[r²SCAN, averaged at 300 K] InAlO3 (R-3): average hole effective mass = 2.80 mₑ
[r2SCAN meta-GGA] cubic TlBa2NbO6 (Fm-3m): net spin moment = 0.00 Bohr magnetons per atom
[r2SCAN meta-GGA] cubic Zr6BiSb (Pm-3): net spin moment = 0.00 Bohr magnetons per atom
[r²SCAN, of the electrons alone, at long wavelengths] Cs2TeSe2 (Imm2): optical anisotropy Δn = 1.016, index of refraction = 2.458
[r2SCAN meta-GGA] ThIrP (P-6m2): ρ = 12.64 g/cm³, formation energy with respect to competing phases = 25 meV atom⁻¹, cohesive energy = 6.86 eV per atom, DOS(EF) = 0.49 per eV per atom
[r2SCAN meta-GGA] L12 LaPb3: intraband plasma energy at the r2SCAN level = 6.64 eV, ρ(300 K) for 8 nm × 8 nm wire from r2SCAN = 37.7 micro-ohm cm, Ziman resistivity ρe-ph at T = 77 K = 5.50 micro-ohm cm, phonon-limited temperature coefficient of resistivity α (r2SCAN, 300 K) = 0.34 % per K, Drude relaxation time at room temperature (r2SCAN) = 4.7 fs, maximum-to-minimum directional resistivity ratio from the r²SCAN functional = 1
[r²SCAN, of the electrons alone, at long wavelengths] hexagonal Ba3CaOCl6 (P63mc): optical anisotropy Δn = 0.015, index of refraction = 1.734
[r²SCAN+rVV10] trigonal Sn2SeBr2 (P-3m1): calculated Eg (direct) = 0.93 eV
[a learned potential, on a structure that the potential relaxed and DFT didn't] CaIr2SiP (I4mm): volume after relaxation with a machine-learning interatomic potential instead of DFT = 15.93 A^3/atom, E_f (MLIP energy and geometry, not DFT-relaxed) = -0.888 eV per atom, machine-learned force field energy above the hull of competing phases (MLFF-optimised geometry, not optimised by DFT) = 3 meV atom⁻¹
[r²SCAN+rVV10] orthorhombic SrZnSnSe4 (Ama2): formation energy = -1.09 eV per atom
[r²SCAN+D4] orthorhombic Ti2N2IBr (Cmcm): atomic volume = 20.2 A^3/atom
[G0W0 with spin-orbit coupling] monoclinic TaSbO4 (Cc): calculated band gap = 4.33 eV; vs experiment: TaSbO4 (Pna21): band gap = 3.7 eV (powder, diffuse reflectance)